PBEsol0 run on pyrochlore In2Ge2O7 finished: calculated bandgap energy = 3.73 eV; vs experimental value: In2Ge2O7 (C2/m): band gap 4.43 eV
DFT-PBE run on Zr2NbN3 [Cmcm] (remark: doubtful) finished: energy relative to the I4/mmm ordering = 3.175 meV atom⁻¹
PBEsol+D3(BJ) run on Hg3SiO5 [P4/nmm] (remark: doubtful: it includes the strain energy of another functional's geometry) finished: formation energy from the elements = -1.23 eV/atom
DFT-PBE run on LiCl [P63mc] finished: lowest zone-center optical phonon frequency (negative if imaginary) = 74.86 cm⁻¹, mean clamped-ion dielectric constant = 2.447, zero-frequency electronic refractive index (directional average) = 1.564, birefringence (ne − no) = 0.006; vs experimental value: LiCl (Fm-3m): electronic permittivity 2.78, refractive index 1.662 (at 589.3 nm, immersion method)
DFT-r2SCAN run on WTe2, two-dimensional (2D) nanosheet, biaxial in-plane strain ε = -0.5% finished: conduction band minimum below the vacuum level = 3.67 eV
DFT-r2SCAN run on wurtzite ZnSe finished: calculated bandgap energy = 1.92 eV; vs experimental value: band gap 2.8 eV (wurtzite)
GFN1-xTB (tight binding) run on ordered Ga0.5Al0.5As [P3m1], -2% equibiaxial strain in (0001) (remark: without LO-TO splitting) finished: maximum zone-center phonon frequency (no LO-TO splitting) = 345 cm⁻¹
WC run on HoB2 [P6/mmm], -2% biaxial strain in the (0001) plane finished: net spin moment = 1.28 Bohr magnetons per atom; vs experimental value: unstrained HoB2 (P6/mmm): saturation moment per atom 3.003 μB (single crystal, 2 K, SQUID magnetization at 5 T along the easy axis)
DFT-PBE run on AlMoCo6 [P-6m2], +1.6% equibiaxial strain in (11-20) finished: net spin moment = 0.62 Bohr magnetons per atom
DFT-PBE run on PtCo3GeSi3 [R3] finished: formation energy from the elements = -0.41 eV/atom
GW (G0W0 from LDA) run on rock-salt NaBr [Fm-3m] finished: calculated bandgap energy = 6.55 eV; vs experimental value: band gap 7.7 eV (single crystal)
PBE+U run on Ba3VRhO6 [C2/c] finished: highest spin moment of any atom = 1.860 Bohr magnetons
HSE06@PBE run on MgCdZnO3 [Cm], +2% uniaxial strain parallel to [001] finished: calculated Eg (direct) = 2.394 eV
DFT-PBEsol run on Au2CuSn3 [P-3m1], +2% uniaxial strain along [1-100] finished: volume = 21.2 Å³ per atom
DFT-PBEsol run on Au2ZnSnS4 [I-42m] finished: volume = 22.1 Å³ per atom
DFT (LDA) run on alpha-PbF2 [Pnma] (remark: doubtful) finished: direction-averaged hole mass mh (harmonic mean) = 1.850 mₑ
DFT (LDA) run on BaSrZr2O6 [Amm2], +1.2% uniaxial strain along [001] finished: direction-averaged hole mass mh (harmonic mean) = 1.326 mₑ
rSCAN run on NbOCl3 [P42/mnm], at 3 GPa finished: calculated Eg (direct) = 2.697 eV
DFT-r2SCAN run on IrAs3 [Im-3] finished: K0 = 143 GPa; vs experimental value: bulk modulus 150 GPa (skutterudite)
LDA (VWN) run on ordered Ge0.125Si0.875 [P-43m] finished: calculated bandgap energy = 0.31 eV
PET-OMat-S (machine-learned potential) run on WSTe, two-dimensional (2D) nanosheet finished: formation energy from the elements = -0.39 eV/atom
SevenNet-l3i5+D3(BJ) (machine-learned potential) run on KHgSb [P63/mmc] (remark: doubtful: it relaxed to a cell whose proportions differ from the given one's by over 8%) finished: formation energy from the elements = -0.38 eV/atom
GFN1-xTB (tight binding) run on TaNbW2S8 [Pmm2], +3% equibiaxial strain in (010) finished: volume = 17.5 Å³ per atom
DFT-PBEsol run on Sn2SiGeO8 [Imm2] finished: average electron effective mass = 0.24 mₑ
DFT-r2SCAN run on TiCrO4 [Pmn21] (remark: doubtful: it includes the strain energy of another functional's geometry) finished: formation energy from the elements = -2.67 eV/atom
PBE+D3(BJ) run on HfSSe [P3m1], at 2 GPa finished: (V − V0)/V0 = -4.755 %
DFT-PBEsol run on WSeTe, sheet, +1% uniaxial strain in its plane, at right angles to a shortest lattice vector finished: in-plane transverse strain = -0.154 %
PET-MAD-S 1.6 (machine-learned potential) run on WZ GaAs (remark: without LO-TO splitting) finished: maximum zone-center phonon frequency (no LO-TO splitting) = 260 cm⁻¹; vs experimental value: GaAs (P63mc): highest zone-centre phonon 267 cm⁻¹ (nanostructure, Raman scattering at room temperature)
DFT-PBE run on Fe3NiP4 [Cm] finished: volume = 11.3 Å³ per atom
DFT-PBE run on SrCoOS [Pmmm], at 4 GPa finished: calculated bandgap energy = 0.00 eV
GFN1-xTB (tight binding) run on LiZnC12 [P6/mmm] finished: lowest zone-center optical phonon frequency (negative if imaginary) = 25.50 cm⁻¹
DFT-PBE run on HfMoN2 [P-3m1], -2% equibiaxial strain in (11-20) (remark: doubtful) finished: mean carrier speed at the Fermi energy = 3.353 10⁵ m/s